Within r²SCAN, neutral O in an interstitial position in ordered W0.75Mo0.25 [P4/mmm] (32-atom cell) is found to have a density of states within about 0.4 eV of the Fermi level of 0.477 states/eV per atom.
A Na-on-Nb substitution in NbAu2 [P6/mmm] (1 in 9) was studied in HSE, where its density of states within about 0.4 eV of the Fermi level equals 0.322 states/eV per atom.
A Pb-on-In substitution (next to 2 In and 8 Sb) in In6AsSb5 [P4mm] (1 in 12) was studied in BEEF-vdW, where its density of states within about 0.4 eV of the Fermi level equals 0.382 states/eV per atom.
Within N12, a Br-on-Se substitution in 1T-vanadium diselenide [P-3m1] (1 in 18) is found to have a density of states within about 0.4 eV of the Fermi level of 0.735 states/eV per atom, a spin polarisation near the Fermi level of 6.66 %, a net spin moment of the cell of 1.866 μB and a largest spin moment on one atom of 0.424 μB.
A neutral Pd-on-Y antisite (site 1 of 2) in Y3Pd12In [P4/mmm] (32-atom cell) was studied in BEEF-vdW, where its density of states within about 0.4 eV of the Fermi level equals 0.693 states/eV per atom.
A Pd-on-Pt substitution in MgTiIrPt [I-4m2] (1 in 8) was studied in r²SCAN+rVV10 (remark: doubtful: the average over energy may be far from the value at the Fermi level itself, and can even change the other way), where its density of states within about 0.4 eV of the Fermi level equals 0.330 states/eV per atom.
An I-on-Te substitution (site 3 of 4) in TiMo3Te8 [Pmm2] (1 in 16) was studied in r²SCAN, where its density of states within about 0.4 eV of the Fermi level equals 0.343 states/eV per atom.
Within r²SCAN, inverse trirutile WV2O6 is found to have a density of states within about 0.4 eV of the Fermi level of 0.365 states/eV per atom, a spin polarisation near the Fermi level of 93.93 % and a largest spin moment on one atom of 1.694 μB. As measured, it has an ordered moment of 0.9 μB (for V, neutron powder diffraction).
Within r²SCAN+D3(BJ), a neutral Ge-on-Al antisite in Y3IrAl3SnGe [P3] (27-atom cell) is found to have a density of states within about 0.4 eV of the Fermi level of 0.318 states/eV per atom.
A neutral Zr-site vacancy (site 1 of 3) in Zr3Ta3Al2C4 [P3m1] (36-atom cell) was studied in r²SCAN, where its density of states within about 0.4 eV of the Fermi level equals 0.309 states/eV per atom.
Within HSE, an Al-on-Pt substitution (8-fold site) in Pt2AuZn7 [P3m1] (1 in 6) (remark: doubtful) is found to have a density of states within about 0.4 eV of the Fermi level of 0.249 states/eV per atom.
La8Ge5Bi [I-4] was studied in DFT-LDA, where its density of states within about 0.4 eV of the Fermi level equals 0.624 states/eV per atom.
Within HSE, a Gd-on-Pa substitution in fluorite protactinium dioxide (1 in 8) is found to have a density of states within about 0.4 eV of the Fermi level of 0.004 states/eV per atom, a net spin moment of the cell of 1 μB and a largest spin moment on one atom of 6.913 μB.
Co2PdNi [P-6m2] was studied in HSE, where its density of states within about 0.4 eV of the Fermi level equals 0.359 states/eV per atom, its spin polarisation near the Fermi level equals -33.19 % and its largest spin moment on one atom equals 2.209 μB.
Within r²SCAN, Hf substituting for Zr (15-fold site) in Zr2CoGe2 [C2/m] (8.33% Hf) (remark: doubtful: the cells may differ in a second way, such as a distortion that only some of them made, so their differences needn't come from the stated change) is found to have a density of states within about 0.4 eV of the Fermi level of 0.619 states/eV per atom.
A Fe-on-Rh substitution (10-fold site) in YRh4Ga6 [P-6m2] (1 in 12) was studied in HSE (remark: doubtful: a missing or small moment may come from starting with too little spin, or none), where its density of states within about 0.4 eV of the Fermi level equals 0.308 states/eV per atom.